Calculated properties

Calculations on Hf4Zr6Rh9AuSn2Bi8 (P-4) (temperature: 300) with Boltzmann equation in r2SCAN yield an average lattice thermal conductivity at room temperature from the Boltzmann transport equation with r2SCAN of 6.08 W/m-K, a smallest principal value of the lattice thermal conductivity tensor at room temperature from the Boltzmann transport equation with r²SCAN of 5.88 W/m-K, a ratio of maximum to minimum directional lattice thermal conductivity at room temperature from the Boltzmann transport equation with the r2SCAN functional of 1.10 and a mean ratio of phonon line width to phonon frequency at room temperature (DFT-BTE, r2SCAN) of 0.62 %.
Calculations on ZnAs (zinc monoarsenide) (P2_1/c) (temperature: 300) with Boltzmann equation in r2SCAN yield an average lattice thermal conductivity at room temperature from the Boltzmann transport equation with r2SCAN of 4.24 W/m-K, a smallest principal value of the lattice thermal conductivity tensor at room temperature from the Boltzmann transport equation with r²SCAN of 3.43 W/m-K, a ratio of maximum to minimum directional lattice thermal conductivity at room temperature from the Boltzmann transport equation with the r2SCAN functional of 1.57, a mean ratio of phonon line width to phonon frequency at room temperature (DFT-BTE, r2SCAN) of 4.57 % and a Wigner coherence term as a fraction of the total lattice thermal conductivity at room temperature (r2SCAN, Boltzmann transport) of 4.09 %. When ZnAs (Pbca) is measured, the thermal conductivity is 2 W/(m K) (295 K, total conductivity measured at 2-400 K).
Calculations on CoBO3 (R-3c) (temperature: 300, grain: 20) with Boltzmann equation in r2SCAN yield an average lattice thermal conductivity at room temperature from the Boltzmann transport equation with r2SCAN of 68.55 W/m-K, a smallest principal value of the lattice thermal conductivity tensor at room temperature from the Boltzmann transport equation with r²SCAN of 64.57 W/m-K, a ratio of maximum to minimum directional lattice thermal conductivity at room temperature from the Boltzmann transport equation with the r2SCAN functional of 1.09, a mean ratio of phonon line width to phonon frequency at room temperature (DFT-BTE, r2SCAN) of 0.45 %, a Wigner coherence term as a fraction of the total lattice thermal conductivity at room temperature (r2SCAN, Boltzmann transport) of 0.49 % and an average lattice thermal conductivity at room temperature for a grain size of 20 nm (r2SCAN) of 15.4 W/m-K.
With Boltzmann equation in r2SCAN, we obtain for ScNb3O6 (P6_322) (temperature: 300) an average lattice thermal conductivity at room temperature from the Boltzmann transport equation with r2SCAN of 26.16 W/m-K, a smallest principal value of the lattice thermal conductivity tensor at room temperature from the Boltzmann transport equation with r²SCAN of 11.67 W/m-K, a ratio of maximum to minimum directional lattice thermal conductivity at room temperature from the Boltzmann transport equation with the r2SCAN functional of 2.86, a mean ratio of phonon line width to phonon frequency at room temperature (DFT-BTE, r2SCAN) of 0.66 % and a Wigner coherence term as a fraction of the total lattice thermal conductivity at room temperature (r2SCAN, Boltzmann transport) of 1.57 %.
With Boltzmann equation in r2SCAN, we obtain for Ge17Se3 (Pmma) (temperature: 300) (remark: without scattering by electrons) an average lattice thermal conductivity at room temperature from the Boltzmann transport equation with r2SCAN of 6.88 W/m-K, a lattice thermal conductivity along the least conductive direction at room temperature (r2SCAN) of 2.27 W/m-K and a r2SCAN anisotropy ratio (max/min) of the lattice thermal conductivity κL at room temperature of 5.6.
With Boltzmann equation in r2SCAN+rVV10, we obtain for SnGeTe2 (R3m) (temperature: 300) an average lattice thermal conductivity at room temperature from the Boltzmann transport equation with r2SCAN of 1.81 W/m-K, a smallest principal value of the lattice thermal conductivity tensor at room temperature from the Boltzmann transport equation with r²SCAN of 1.40 W/m-K, a ratio of maximum to minimum directional lattice thermal conductivity at room temperature from the Boltzmann transport equation with the r2SCAN functional of 1.44, a mean ratio of phonon line width to phonon frequency at room temperature (DFT-BTE, r2SCAN) of 2.70 % and a Wigner coherence term as a fraction of the total lattice thermal conductivity at room temperature (r2SCAN, Boltzmann transport) of 7.00 %.
Calculations on SnO2 (tin(IV) oxide) (C2/m) (temperature: 300) with Boltzmann equation in r2SCAN yield an average lattice thermal conductivity at room temperature from the Boltzmann transport equation with r2SCAN of 26.16 W/m-K, an average frequency-normalised phonon broadening at room temperature at the r2SCAN level of 0.7 % and a Wigner coherence term as a fraction of the total lattice thermal conductivity at room temperature (r2SCAN, Boltzmann transport) of 2.00 %. In experiments on SnO2 (P42/mnm), the thermal conductivity is 31.1 W/(m K) (ceramic, 315 K, 98 wt% SnO2, bulk density 6.5 g/cm3).
With Boltzmann equation in r2SCAN, we obtain for CaPo (calcium polonide) (Fm-3m) (temperature: 300) an average lattice thermal conductivity at room temperature from the Boltzmann transport equation with r2SCAN of 7.99 W/m-K, a smallest principal value of the lattice thermal conductivity tensor at room temperature from the Boltzmann transport equation with r²SCAN of 7.99 W/m-K, a ratio of maximum to minimum directional lattice thermal conductivity at room temperature from the Boltzmann transport equation with the r2SCAN functional of 1.00, a mean ratio of phonon line width to phonon frequency at room temperature (DFT-BTE, r2SCAN) of 2.25 % and a Wigner coherence term as a fraction of the total lattice thermal conductivity at room temperature (r2SCAN, Boltzmann transport) of 0.67 %.
Calculations on AlN (F-43m) (temperature: 300, grain: 20) with Boltzmann equation in r2SCAN+rVV10 yield an average lattice thermal conductivity at room temperature from the Boltzmann transport equation with r2SCAN of 321.34 W/m-K, a smallest principal value of the lattice thermal conductivity tensor at room temperature from the Boltzmann transport equation with r²SCAN of 321.34 W/m-K, a ratio of maximum to minimum directional lattice thermal conductivity at room temperature from the Boltzmann transport equation with the r2SCAN functional of 1.00, a mean ratio of phonon line width to phonon frequency at room temperature (DFT-BTE, r2SCAN) of 0.20 %, a Wigner coherence term as a fraction of the total lattice thermal conductivity at room temperature (r2SCAN, Boltzmann transport) of 1.00 % and an average κ_lat (r2SCAN+vdW, 300 K, grain size 20 nm) of 41.7 W/m-K. Experiment gives AlN (P63mc) a thermal conductivity of 285 W/(m K) (295 K).
With Boltzmann equation in r2SCAN, we obtain for LaBeB3O7 (Pc) (temperature: 300) an average lattice thermal conductivity at room temperature from the Boltzmann transport equation with r2SCAN of 9.42 W/m-K, a smallest principal value of the lattice thermal conductivity tensor at room temperature from the Boltzmann transport equation with r²SCAN of 7.60 W/m-K, a ratio of maximum to minimum directional lattice thermal conductivity at room temperature from the Boltzmann transport equation with the r2SCAN functional of 1.42, a mean ratio of phonon line width to phonon frequency at room temperature (DFT-BTE, r2SCAN) of 0.84 % and a Wigner coherence term as a fraction of the total lattice thermal conductivity at room temperature (r2SCAN, Boltzmann transport) of 4.24 %.
Calculations on Be4TeSe3 (P-43m) (temperature: 300, grain: 20) with Boltzmann equation in r2SCAN+rVV10 yield an average lattice thermal conductivity at room temperature from the Boltzmann transport equation with r2SCAN of 49.63 W/m-K, a smallest principal value of the lattice thermal conductivity tensor at room temperature from the Boltzmann transport equation with r²SCAN of 49.63 W/m-K, a ratio of maximum to minimum directional lattice thermal conductivity at room temperature from the Boltzmann transport equation with the r2SCAN functional of 1.00, a mean ratio of phonon line width to phonon frequency at room temperature (DFT-BTE, r2SCAN) of 0.26 %, a Wigner coherence term as a fraction of the total lattice thermal conductivity at room temperature (r2SCAN, Boltzmann transport) of 0.40 % and an average κ_lat (r2SCAN+vdW, 300 K, grain size 20 nm) of 7.6 W/m-K.
Calculations on LiSi3As3 (Pbam) (temperature: 300) with Boltzmann equation in r2SCAN+rVV10 yield an average lattice thermal conductivity at room temperature from the Boltzmann transport equation with r2SCAN of 8.90 W/m-K, a lattice thermal conductivity along the least conductive direction at room temperature (dispersion-corrected r2SCAN) of 1.65 W/m-K, a r2SCAN+rVV10 anisotropy ratio (max/min) of the lattice thermal conductivity at room temperature of 12.4, a mean relative phonon linewidth at room temperature (dispersion-corrected r2SCAN) of 1.8 % and a Wigner coherence term as a fraction of the total lattice thermal conductivity at room temperature (r2SCAN, Boltzmann transport) of 1.66 %.
With Boltzmann equation in r2SCAN+rVV10, we obtain for AgInS2 (silver indium disulfide) (P-4m2) (temperature: 300) an average lattice thermal conductivity at room temperature from the Boltzmann transport equation with r2SCAN of 1.14 W/m-K, a smallest principal value of the lattice thermal conductivity tensor at room temperature from the Boltzmann transport equation with r²SCAN of 0.64 W/m-K, a ratio of maximum to minimum directional lattice thermal conductivity at room temperature from the Boltzmann transport equation with the r2SCAN functional of 2.17, a mean ratio of phonon line width to phonon frequency at room temperature (DFT-BTE, r2SCAN) of 5.18 % and a Wigner coherence term as a fraction of the total lattice thermal conductivity at room temperature (r2SCAN, Boltzmann transport) of 8.31 %.
With Boltzmann equation in r2SCAN, we obtain for AgAs2 (P2_1/c) (temperature: 300) an average lattice thermal conductivity at room temperature from the Boltzmann transport equation with r2SCAN of 0.93 W/m-K, a smallest principal value of the lattice thermal conductivity tensor at room temperature from the Boltzmann transport equation with r²SCAN of 0.72 W/m-K, a ratio of maximum to minimum directional lattice thermal conductivity at room temperature from the Boltzmann transport equation with the r2SCAN functional of 1.67, a mean ratio of phonon line width to phonon frequency at room temperature (DFT-BTE, r2SCAN) of 5.18 % and a Wigner coherence term as a fraction of the total lattice thermal conductivity at room temperature (r2SCAN, Boltzmann transport) of 13.96 %.
With Boltzmann equation in r2SCAN, we obtain for CdZnSb2 (Pca2_1) (temperature: 300) an average lattice thermal conductivity at room temperature from the Boltzmann transport equation with r2SCAN of 0.51 W/m-K, a smallest principal value of the lattice thermal conductivity tensor at room temperature from the Boltzmann transport equation with r²SCAN of 0.40 W/m-K, a ratio of maximum to minimum directional lattice thermal conductivity at room temperature from the Boltzmann transport equation with the r2SCAN functional of 1.45, a mean ratio of phonon line width to phonon frequency at room temperature (DFT-BTE, r2SCAN) of 7.88 % and a Wigner coherence term as a fraction of the total lattice thermal conductivity at room temperature (r2SCAN, Boltzmann transport) of 31.30 %.
Calculations on half-Heusler yttrium platinum antimonide (temperature: 300) with Boltzmann equation in r2SCAN yield an average lattice thermal conductivity at room temperature from the Boltzmann transport equation with r2SCAN of 4.18 W/m-K, a smallest principal value of the lattice thermal conductivity tensor at room temperature from the Boltzmann transport equation with r²SCAN of 4.18 W/m-K, a ratio of maximum to minimum directional lattice thermal conductivity at room temperature from the Boltzmann transport equation with the r2SCAN functional of 1.00, a mean ratio of phonon line width to phonon frequency at room temperature (DFT-BTE, r2SCAN) of 1.27 % and a Wigner coherence term as a fraction of the total lattice thermal conductivity at room temperature (r2SCAN, Boltzmann transport) of 1.13 %.